Computed values

DFT (r2SCAN) gives a sheet of MnBr2 a maximum local spin moment of 4.523 Bohr magnetons.

DFT (r2SCAN) predicts that BaSr2Sn3O6 (C2) (-3.6% biaxial strain in the (001) plane, other dimensions held) has a total energy per atom referenced to zero strain of 23.31 meV/atom and an average in-plane stress (tensile positive) of -6.560 GPa.

r2SCAN+D3(BJ) gives chalcopyrite MgGeAs2 (on the lattice of MgSiAs2) a second-order elastic constant C13 of 68.54 GPa, a second-order elastic constant C33 of 81.48 GPa, a second-order elastic constant C44 of 44.19 GPa, a VRH Poisson's ratio of 0.341, an aggregate compressional wave velocity V_P of 5.068 km/s and a shear sound speed (polycrystalline) of 2.493 km/s.

MACE-MPA-0 (machine-learned potential) predicts that Hf2GeSiO8 (Cmmm) has a lowest Γ-point phonon frequency excluding acoustic modes (imaginary reported as negative) of 54.72 cm-1.

DFT (PBEsol) gives NaLaSn2O6 (P4/mmm) a formation energy per atom of -2.21 eV per atom.

DFT (PBE) gives BaSrTa2O6 (P4/mmm) (-1.6% uniaxial strain along [100]) a calculated E_g of 0.00 eV.

PET-OMat-S (machine-learned potential) predicts that WAs (P63mc) has a volume of 17.7 Å³/atom.

GFN1-xTB (tight binding) predicts that SnC8Si (P1) has a volume of 7.9 Å³/atom.

MACE-MPA-0 (machine-learned potential) gives Ti2CoSi (F-43m) (+1% biaxial strain in the (001) plane) a total energy per atom referenced to zero strain of 1.219 meV/atom and an average in-plane stress (tensile positive) of 1.465 GPa.

Experimentally, unstrained Th3Ge2 (P4/mbm) has a volume of 26.51 Å³/atom (diffraction). PET-OMat-S (machine-learned potential) predicts that Th3Ge2 (P4/mbm) (-0.75% biaxial strain in the (001) plane) has a volume of 26.5 Å³/atom.

DFT (PBEsol) gives CeAlSn (I41md) (-2.4% biaxial strain in the (001) plane) a perpendicular strain ε_⊥ along the (001) normal of 2.048 %.

As measured, GaN (Fm-3m) has a bulk modulus of 208 GPa (rock salt, high-pressure phase, bulk sample, high-pressure X-ray diffraction). DFT (PBEsol) gives rock-salt GaN (Fm-3m) a compression modulus of 232 GPa.

PET-OMat-S (machine-learned potential) gives a sheet of HfPtS2Te2 (-0.75% uniaxial strain along a shortest lattice vector) a total energy per atom referenced to zero strain of 0.469 meV/atom and a uniaxial stress (tension positive) of -0.499 N/m.

PBE+D3(BJ) predicts that 1T-HfS2 (P-3m1) (-1% uniaxial strain along [11-20]) has a volume of 21.4 Å³/atom.

r2SCAN+rVV10 gives Al3N2P (Amm2) an effective mass of electrons of 0.25 m_0.

r2SCAN+rVV10 gives an atomically thin sheet of NiC2N2S2 a maximum local spin moment of 1.383 Bohr magnetons.

PET-MAD-S 1.6 (machine-learned potential) gives ScTiN2 (Pmmn) a volume of 10.4 Å³/atom.

HSE06@PBE predicts that Sn2S3Se (P3m1) has a calculated direct band gap of 1.743 eV.

DFT (LDA) predicts that Na2PdC2 (P-3m1) (remark: doubtful) has an average electronic part of the relative permittivity of 8.167 and a n_∞ (orientational average) of 2.858.

MACE-MPA-0 (machine-learned potential) predicts that Ta4TiNbC2N4 (P3m1) has a compression modulus of 309 GPa.

rev-vdW-DF2 predicts that WTaS4 (P-6m2) (on the lattice of WReS4) has a calculated E_g of 0.00 eV.

DFT (PBEsol) gives LiMg6CrO8 (P4/mmm) a net spin moment of 0.19 μB per atom.

DFT (PBEsol) predicts that Tl (P63/mmc) (+0.5% biaxial strain in the (0001) plane) (remark: doubtful: the k-mesh, or the interpolation on it, may be too coarse) has a lowest Γ-point phonon frequency excluding acoustic modes (imaginary reported as negative) of 32.05 cm-1.

SevenNet-l3i5+D3(BJ) (machine-learned potential) predicts that PCl3 (P63) has a G_VRH of 2.57 GPa, an E_VRH of 6.76 GPa, a second-order elastic constant C11 of 11.27 GPa, a second-order elastic constant C12 of 4.68 GPa, a second-order elastic constant C13 of 5.01 GPa and a second-order elastic constant C33 of 6.13 GPa.

DFT (PBEsol) gives Mg2FeRhNi4C2 (I4/mmm) a density of 7.020 g/cm^3, an average nearest-neighbor distance ⟨d_NN⟩ of 2.045 angstrom, an a-axis lattice constant of 5.360 angstrom, a lattice parameter c of 7.676 angstrom and an average distance from the Fe site to its 2 nearest neighbors of 1.832 angstrom.

SevenNet-l3i5 (machine-learned potential) gives GdGaO3 (R3c) a G_VRH of 62.51 GPa, an E_VRH of 161.6 GPa, a second-order elastic constant C11 of 281.6 GPa, a second-order elastic constant C12 of 144.3 GPa, a second-order elastic constant C13 of 70.78 GPa and a second-order elastic constant C33 of 140.2 GPa.

SevenNet-l3i5 (machine-learned potential) gives KRb3Ni2O4 (Amm2) (+2.4% biaxial strain in the (001) plane, other dimensions held) a total energy per atom referenced to zero strain of 4.101 meV/atom and an average in-plane stress (tensile positive) of 1.114 GPa.

DFT (r2SCAN) gives TlNiSnO4 (P-3m1) a calculated gap between occupied and unoccupied bands at the sampled k-points (may overestimate the band gap, reported as 0 below 0.1 eV) of 0.96 eV.

rev-vdW-DF2 predicts that SnPbSeTe (Pmn21) (at 1.5 GPa) has a volume of 29.7 Å³/atom.

MACE-MPA-0 (machine-learned potential) predicts that BaPbZrNbO6 (Pmmm) has a compression modulus of 155 GPa.

SevenNet-0 (machine-learned potential) predicts that Ca3GeP (Pm-3m) has a volume of 31.2 Å³/atom.

HSE06@PBE predicts that HgZnS2 (P3m1) (+3% uniaxial strain along [11-20], other dimensions held) has a calculated E_g of 1.37 eV.